Q: What does DFT-HSE06 give for Y2Te4SO14 in P-1?
A: The computed E_g is 4.92 eV.

Q: What does GW (G0W0@r²SCAN) give for AgHg2AlTe4 in I-42m?
A: The computed E_g is 1.00 eV.

Task: estimate the DFT-HSE06 result for La2Ga2BrCl in P3m1.
Answer: computed E_g 0.06 eV

Q: What does DFT-HSE06 give for RaIrF6 in R-3?
A: The computed E_g is 2.16 eV.

Task: estimate the DFT-HSE06 result for Au2InGaTe4 in I-42m.
Answer: computed E_g 0.00 eV

Q: What does DFT-HSE06 give for TiW3N4 in Pm-3m?
A: The computed E_g is 0.00 eV.

Task: estimate the DFT-HSE06 result for Cd2OS in Cm.
Answer: computed E_g 1.19 eV

Q: What does r²SCAN+U+rVV10 give for Cr3SBr7 in P3m1?
A: The computed E_g is 1.69 eV.

Task: estimate the DFT-HSE06 result for Ba3ZnTiWO9 in P63mc.
Answer: computed E_g 4.41 eV

Q: What does DFT-HSE06 give for Tl2ErBr5 in C2/c (remark: 4f levels left out)?
A: The computed E_g is 4.09 eV.

Q: What does DFT-r2SCAN give for Ca2Pd15Ag2 in R-3m?
A: The computed E_g is 0.00 eV.

Task: estimate the DFT-HSE06 result for Ca2La8Cr5Ti5O30 in P-1.
Answer: computed E_g 1.08 eV

Q: What does DFT-r2SCAN give for Sc3MgN in Cm?
A: The computed E_g is 0.00 eV.

Task: estimate the DFT-HSE06 result for K3NbO2S2 in Fmm2.
Answer: computed E_g 4.06 eV

Task: estimate the DFT-r2SCAN result for Mg4Pt15Sn in P4/mmm.
Answer: computed E_g 0.00 eV

Task: estimate the DFT-HSE06 result for Na3LiTi2Si4O14·2H2O in C2/c.
Answer: computed E_g 5.41 eV

Task: estimate the DFT-HSE06 result for Ni2Rh2Zn in C2/m.
Answer: computed E_g 0.00 eV

Task: estimate the DFT-r2SCAN result for K3Ca2BiO6 in C2/m.
Answer: computed E_g 2.32 eV

Task: estimate the DFT-r2SCAN result for Zr5Zn3 in I4/mcm.
Answer: computed E_g 0.00 eV

Task: estimate the DFT-HSE06 result for C10H10BrClN2OS in P-1.
Answer: computed E_g 3.30 eV

Task: estimate the DFT-r2SCAN result for Ca6AgIn in I4/mmm.
Answer: computed E_g 0.00 eV

Task: estimate the DFT-HSE06 result for NpTa2N5 in Cmcm.
Answer: computed E_g 1.86 eV

Q: What does DFT-HSE06 give for CaMnO3 in R-3?
A: The computed E_g is 3.88 eV.
As measured, CaMnO3 (Pnma) has an optical gap of 1.55 eV (at room temperature, from the onset of optical conductivity).

Task: estimate the r²SCAN+rVV10 result for C5H4ClNO in Fdd2.
Answer: computed E_g 3.39 eV